DFT results

According to r2SCAN meta-GGA, body-centered cubic Ta (+2.4% uniaxial deformation along [110], cell otherwise fixed) has a calculated band gap of 0.00 eV. In the lab, unstrained Ta (Im-3m) shows a band gap of 0 eV (a metal, no gap).
At the PET-MAD-S 1.6 (machine-learned potential) level, CuLiIBr [R3m, rhombohedral] shows an energy of formation of -0.96 eV per atom.
At the DFT (PBEsol) level, AlCuCo [P3m1, trigonal] shows a volume of 11.9 Å³ per atom.
At the DFT (PBEsol) level, Zn2Cd4S3Se3 [P3m1, trigonal] shows an energy of formation of -0.62 eV per atom.
According to DFT (PBEsol), Na2FeO3 [Cmc21] has a lattice constant a of 10.22 Å, a lattice constant b of 6.484 Å, a lattice constant c of 5.061 Å, a density of 2.966 g/cm³ and a mean distance to the nearest neighbour of 1.928 Å.
According to r2SCAN meta-GGA, K2SnGeCl6 [P4/mmm] (at 8 GPa) has a calculated band gap of 0.00 eV.
According to WC, NaAuCl2 [P4/mmm] has a lowest optical phonon at the zone centre (negative if imaginary) of 38.07 cm⁻¹.
According to DFT-LDA, fluorite-type CoSi2 [Fm-3m, cubic] has a density of states within about 0.2 eV of the Fermi level of 0.333 states/eV per atom and a mean Fermi velocity of 7.654 10⁵ m/s.